- InScYN3 in Imm2, (010) surface, 4.7 Å film: GGA-PBE IP 3.84 eV
- InBi2SbTe6, neutral missing Te atom (site 5 of 6) in a sheet, 20-atom cell: GGA-PBEsol (remark: doubtful) IP 4.70 eV
- NbLaO4 in I41/a, (001) surface, 5.7 Å film: GGA-PBEsol IP 6.80 eV
- SnSiGe2 in C2/m, (100) surface, 20.5 Å film, hydrogen-capped: SCAN IP 4.43 eV
- CSi3 in Fmm2, (100) surface, 8.5 Å film: GGA-PBE IP 4.88 eV
- PtS2 in P-3m1, sheet, 1 layer: r2SCAN meta-GGA IP 6.64 eV
- wurtzite MgO, (10-10) surface, 5.7 Å film: HSE03 IP 6.51 eV; vs expt.: MgO (Fm-3m): ionisation energy = 6.7 eV (MIES)
- monoclinic Ga2O3, (100) surface, 12.1 Å film: HSE06@PBE IP 8.40 eV
- Ge2SiN4 in P21/m, (010) surface, 4.6 Å film: GGA-PBEsol IP 5.97 eV
- PbF2 in Fm-3m, (111) surface, 10.2 Å film: r2SCAN meta-GGA IP 6.78 eV
- Sn3PbO4 in Pmm2, nanosheet, 1 layer: DFT-LDA (remark: doubtful) IP 5.64 eV
- 3R-WS2 in R3m, sheet, 5 layers: PBE+D3(BJ) (remark: doubtful) IP 4.83 eV; vs expt.: WS2 (R3m): ionisation energy = 5.74 eV (film, 1 layer)
- Sc2InN3, thin film exposing the (10-10) face, about 11 Å thick ({211} on the underlying cubic axes): GGA-PBE IP 3.73 eV
- AlAs, (110) surface, 10.0 Å film: GGA-PBE IP 5.32 eV; vs expt.: AlAs (F-43m): ionisation energy = 6 eV
- Al2Ga3P5 in R3m, (11-20) surface, 3.9 Å film: revPBE IP 5.56 eV
- BiSbSeTe2 in C2/m, nanosheet, 2 layers: DFT-LDA IP 5.18 eV